Calculated properties

- anti-CdCl2-type cesium oxide [R-3m], -1.2% equibiaxial strain in (0001): r2SCAN a-axis lattice constant 4.138 angstrom, unit-cell parameter c 20.57 angstrom, D_calc 4.602 g/cm^3, mean NN distance 2.838 angstrom, shortest Cs–neighbor distance in the first coordination shell 2.838 angstrom, longest Cs–neighbour distance in the first coordination sphere 2.838 angstrom; vs measured: unstrained Cs2O (R-3m): a = 4.256, c = 18.99 Å (diffraction), density = 4.65 g/cm³
- Fe3Se4 [C2/m], spins ferromagnetic: PBEsol a-axis lattice constant 11.79 angstrom, unit cell dimension b 3.431 angstrom, unit-cell parameter c 5.920 angstrom, D_calc 7.525 g/cm^3, mean NN distance 2.345 angstrom, cell angle beta (conventional cell) 117.0 deg; vs measured: Fe3Se4 (C2/m): b = 3.53 Å (diffraction, on the paper's own axes); Fe3Se4 (monoclinic, pseudo NiAs type, C2/m): density = 6.52 g/cm³ (powder, 293 K, X-ray density from cell, neutron diffraction)
- ScYCe2O6 [P3m1], pressurized to 2 GPa: PBEsol a-axis lattice constant 3.669 angstrom, unit-cell parameter c 11.42 angstrom, D_calc 6.362 g/cm^3, mean NN distance 2.224 angstrom, shortest O–neighbor distance in the first coordination shell 2.016 angstrom, longest O–neighbour distance in the first coordination sphere 3.015 angstrom
- RuCoSi4 [R-3m], at 10 GPa: PBEsol a-axis lattice constant 3.679 angstrom, unit-cell parameter c 19.92 angstrom, D_calc 5.810 g/cm^3, mean NN distance 2.266 angstrom, shortest Si–neighbor distance in the first coordination shell 2.216 angstrom, longest Si–neighbour distance in the first coordination sphere 2.682 angstrom